When Ge$_{6}$Mn$_{6}$Zr (Immm) is calculated with r2SCAN, the volume is 14.2 Å³ per atom. In the lab, Ge6Mn6Zr (P6/mmm) shows a volume of 14.27 Å³/atom (diffraction).